Simulation summary

TaZrC₂ (P4/mmm, #123)
functional: MACE-MPA-0 (machine-learned potential)
volume: 12.1 Å³ per atom

Ni₁₁Ge₂Te₄ (P4mm, #99)
functional: rVV10
density of states within about 0.4 eV of the Fermi energy: 0.730 states/eV per atom

SnGeSi₄ (C222₁, #20)
functional: DFT-PBEsol
formation energy per atom: 0.08 eV per atom

diindium trioxide (In₂O₃) (Pnma, #62)
functional: SevenNet-0 (machine-learned potential)
volume: 12.9 Å³ per atom
experiment: In2O3 (R-3c): volume = 12.61 Å³/atom (diffraction)